Task: estimate the r2SCAN+rVV10 result for digallium pentatelluride in No. 12.
Answer: volume 32.0 Å³ per atom

Q: What does r2SCAN give for Ba$_{3}$AuSn$_{33}$ in No. 160?
A: The volume is 38.3 Å³ per atom.

Task: estimate the r2SCAN result for Ir2Sn3 in P-3m1.
Answer: volume 19.9 Å³ per atom

Task: estimate the r2SCAN result for monoclinic tungsten(IV) oxide.
Answer: volume 11.1 Å³ per atom
As measured, WO2 (P21/c) has a volume of 11.09 Å³/atom (diffraction).

Q: What does r2SCAN give for Mn$_{2}$TiSi in No. 225?
A: The volume is 11.9 Å³ per atom.

Q: What does r2SCAN give for Gd$_{5}$Ti$_{2}$TaO$_{14}$ in No. 1?
A: The volume is 12.8 Å³ per atom.

Q: What does r2SCAN give for scandium monocarbide in No. 189?
A: The volume is 12.4 Å³ per atom.

Q: What does r2SCAN+rVV10 give for CdInSeI in No. 160?
A: The volume is 33.2 Å³ per atom.

Q: What does r2SCAN give for Th$_{3}$N$_{2}$ in No. 164?
A: The volume is 20.5 Å³ per atom.

Q: What does r2SCAN give for Ta$_{2}$Ir$_{2}$InSb in No. 122?
A: The volume is 19.8 Å³ per atom.

Q: What does r2SCAN give for Zr$_{3}$V$_{3}$O in No. 227?
A: The volume is 15.9 Å³ per atom.
In the lab, it shows a volume of 16.09 Å³/atom (diffraction).

Task: estimate the r2SCAN+rVV10 result for NaMo3Tc3Te6Se2 in R3.
Answer: volume 23.7 Å³ per atom

Q: What does r2SCAN give for YMg$_{7}$Zr$_{2}$ in No. 187?
A: The volume is 23.4 Å³ per atom.

Task: estimate the r2SCAN result for TiBe2 in P6/mmm (no spin).
Answer: volume 11.4 Å³ per atom

Q: What does r2SCAN give for Cr$_{2}$Os$_{6}$C in No. 164?
A: The volume is 12.6 Å³ per atom.

Task: estimate the r2SCAN result for Li$_{8}$Mg$_{4}$Hg$_{3}$ZnP$_{8}$ in No. 115.
Answer: volume 18.0 Å³ per atom